{"formula": "Rh₃SrP₂", "sg": "C2/m", "case": "(201) surface", "xc": "r2SCAN", "work function Φ [eV]": 2.18}
{"formula": "ZnIn2As2Se", "sg": "Imm2", "xc": "r2SCAN", "G-modulus [GPa]": 28, "E-modulus [GPa]": 73}
{"formula": "AuErGe", "sg": "P6₃mc", "xc": "r2SCAN", "ΔEf [eV/atom]": -0.91}
{"formula": "Ti₃Sc₄O₁₂", "sg": "P1̄", "case": "Mg in an interstitial position (Mgᵢ)", "xc": "the study of a defect in HSE06 (with r²SCAN's lattice and size correction)", "HSE06 ionization energy of the deepest defect level, measured from the nearer band edge [eV]": 1.08}
{"formula": "HfZn2Al", "sg": "P4/mmm", "case": "(112) surface", "xc": "PBEsol", "work function Φ [eV]": 4.11}
{"formula": "Hf₁₆Zn₁₅CuO₄₈", "sg": "P1", "xc": "r2SCAN", "remark": "the magnetic order is undecided", "largest site-resolved magnetic moment [μ_B]": 0.68, "Js [T]": 0.01, "FM stabilisation energy against the most favourable competing order [meV per magnetic atom]": 0.0}
{"formula": "Ba3Mo2O9", "sg": "R-3c", "xc": "derived from HSE06, and from the study of self-trapping (r²SCAN, with the carrier's self-interaction removed), with any spin-orbit correction", "computed self-trapped electron level above the VBM (any SOC correction included in the gap) [eV]": 2.86}
{"formula": "K2Hg3Ge2Se8", "sg": "Aea2", "xc": "HSE06", "computed band gap Eg [eV]": 1.65}
{"formula": "VTi₂O₅", "sg": "C2/c", "xc": "r²SCAN+U+rVV10", "computed band gap Eg [eV]": 0.58}
{"formula": "Ru₂Ti₃", "sg": "P4/mmm", "case": "(001) surface", "xc": "r2SCAN", "surface energy per unit area [J/m^2]": 1.97}
{"formula": "chalcopyrite silver aluminum selenide", "sg": "I4̄2d", "xc": "r2SCAN", "computed band gap Eg [eV]": 1.79, "lab value": "band gap 2.55 eV"}
{"formula": "Na2MnCr2O6", "sg": "C2/m", "xc": "r²SCAN+U", "theoretical density [g cm⁻³]": 4.18, "decomposition energy (negative if stable) [meV/atom]": -1}
{"formula": "Mg₂SrSb₂", "sg": "P3̄m1", "xc": "HSE06", "computed band gap Eg [eV]": 1.50}
{"formula": "YZr2N2", "sg": "Immm", "case": "neutral N vacancy", "xc": "r²SCAN with the RPA's correction", "RPA-corrected E_f(V_N) [eV]": 4.21}
{"formula": "Zn3SeS2", "sg": "Cc", "case": "neutral Zn vacancy", "xc": "r²SCAN+rVV10", "vacancy-induced change in total magnetic moment [μ_B]": 1.36}
{"formula": "WO(SO4)2", "sg": "P21/c", "xc": "r²SCAN+rVV10", "K0 [GPa]": 46}